[evGW0@r²SCAN] Ba2LaTaO6 in R-3, -0.75% uniaxial strain along [1-100]: theoretical minimum direct band gap = 5.517 eV
[r²SCAN+D3(BJ)] Ga2In2S3Se in No. 160: volume per atom = 25 Å³ per atom
[r2SCAN] TiNbNi2Zn2 in P-3m1, +0.75% biaxial strain in the (0001) plane: a = 4.286 Å, c-axis lattice parameter = 5.109 Å, volumetric mass density = 7.947 g/cm^3, average nearest-neighbor distance ⟨d_NN⟩ = 2.502 Å, shortest Zn–neighbor distance in the first coordination shell = 2.475 Å, longest Zn–neighbour distance in the first coordination sphere = 2.805 Å
[rev-vdW-DF2] B2Cl3I3 in No. 174: volume per atom = 35 Å³ per atom
[r2SCAN] Ti5P6 in Cmmm: mean density of states in a window of roughly ±0.4 eV centred on E_F = 0.537 states/eV per atom
[PBEsol] AgAlIn4Se8 in No. 111: volume per atom = 27 Å³ per atom
[HSE06] CuGaSiTe4 in No. 82: bulk modulus B = 32 GPa
[HSE06] quicklime, [110] axis strained uniaxially by -1.2%: theoretical minimum direct band gap = 5.699 eV, strain energy per atom = 1.243 meV per atom, σ (uniaxial, tension positive) = -2.416 GPa; vs experiment: unstrained CaO (Fm-3m): smallest direct gap = 7.08 eV (assigned to Γ though others put the least direct gap at X, at an unstated temperature)
[r2SCAN] HgSnSTe in P2/m: theoretical energy gap = 0.0 eV
[MS0] PbSnS2 in Amm2, +1% biaxial strain in the (001) plane: harmonic mean of the directional hole effective masses = 0.208 m_e
[HSE06] RhMn3Ag2 in Amm2 (remark: not the ground state): formation energy per atom = -0.1 eV atom⁻¹
[SevenNet-l3i5 (machine-learned potential)] FePd2Ti in No. 139: elastic constant C44 = 50.32 GPa, Hill-averaged Poisson ratio = 0.395, aggregate compressional wave velocity V_P = 5.405 km/s, transverse sound velocity v_t of the polycrystalline aggregate = 2.253 km/s, Debye characteristic temperature from elastic data = 312.2 K
[HSE06@PBE] InSbSiTe4, 2D sheet, in the InSbGeTe4 lattice: theoretical energy gap = 0.5 eV
[HSE06+D3] β-lead(II) oxide in No. 57: theoretical minimum direct band gap = 3.464 eV, harmonic mean of the directional hole effective masses = 4.322 m_e; vs experiment: PbO (P4/nmm): smallest direct gap = 2.84 eV (300 K, optical absorption)
[PBEsol] Ta2NbSbO10 in Pm (remark: doubtful): harmonic mean of the directional hole effective masses = 4.389 m_e
[rev-vdW-DF2] C2F6Se in No. 11: volume per atom = 14 Å³ per atom
[r2SCAN] BiInF6 in P3: harmonic mean of the directional hole effective masses = 7.108 m_e, ΔE vs. R-3 order = 1.783 meV per atom
[PBEsol] Fe2Lu2O3Se2 in No. 139: magnetic moment per atom = 0.7 μ_B/atom
[rSCAN] CsNa2Se4V in No. 121: effective mass of electrons = 1.05 m_e
[HSE06] B2Co3Zn2 in No. 65, alternating spin-up and spin-down (001) planes (remark: doubtful: the cell isn't fully relaxed): mean density of states in a window of roughly ±0.4 eV centred on E_F = 0.205 states/eV per atom, largest on-site spin moment = 1.881 μB, energy relative to the ferromagnetically initialized state = 109.9 meV per Co atom
[HSE06+BSE] Al2BaO8Zr2 in No. 147: E_b (lowest direct exciton) = 0.971 eV, n(589 nm) with excitonic effects = 1.806
[PET-OMat-S (machine-learned potential)] Rh7Si in No. 225 (remark: without LO-TO splitting): top zone-centre optical mode = 274 cm⁻¹
[r2SCAN] magnesium hexafluorozirconate in No. 123, +0.8% isotropic strain within the (001) plane: strain energy per atom = 1.656 meV per atom, average in-plane stress (tensile positive) = 1.950 GPa
[r2SCAN] TaPd4 in I4/m: volume per atom = 15 Å³ per atom